Simulation summary

GGA-PBEsol run on neodymium oxybromide (P4/nmm), (100)-oriented surface, 4.0 Å film finished: theoretical bandgap = 0.32 eV
HSE run on Pt4Ag (C2/m) finished: theoretical bandgap = 0.00 eV
GGA-PBEsol run on IrCuAl₂ (Cmme) finished: theoretical bandgap = 0.00 eV
SOGGA run on La₆ZnIn (I4/mmm), (100)-oriented surface, 13.2 Å film finished: theoretical bandgap = 0.00 eV
HSE run on TaNb₆Ru₇ (C2/m), (110)-oriented surface, 8.5 Å film finished: theoretical bandgap = 0.00 eV
HSE run on Sr₂CdO₃ (Immm), (100)-oriented surface, 10.6 Å film finished: theoretical bandgap = 2.05 eV
GGA-PBEsol run on Co₃Cu₂ (R3̄m), (101̄1)-oriented surface, 8.5 Å film finished: theoretical bandgap = 0.00 eV
rev-vdW-DF2 run on ScPdAu₄, (010)-oriented slab, about 9 Å thick (on the ordered crystal's own axes) finished: theoretical bandgap = 0.00 eV
HSE12s run on Fe₂Te (P3̄m1) finished: theoretical bandgap = 0.00 eV
PBEsol+DMFT run on Y₂FeC₂ (C2/m), (001)-oriented surface, 11.3 Å film finished: theoretical bandgap = 0.00 eV
GGA-PBEsol run on CsHIF₇ (P1̄) finished: theoretical bandgap = 4.82 eV
HSE run on Ni3In (P63/mmc) finished: theoretical bandgap = 0.00 eV; vs experimental value: band gap = 0 eV (a metal, no gap)
HSE run on InGaNAs (Pmc2₁), (110)-oriented surface, 13.2 Å film finished: theoretical bandgap = 1.06 eV
GGA-PBEsol run on niobium (Cccm) finished: theoretical bandgap = 0.00 eV; vs experimental value: Nb (phase not stated): band gap = 0 eV (a metal, no gap)
HSE run on CaAgGe₂ (Pnma) finished: theoretical bandgap = 0.00 eV
GGA-PBEsol run on BaMg₂Sn₂ (P4/nmm), (100)-oriented surface, 4.9 Å film finished: theoretical bandgap = 0.00 eV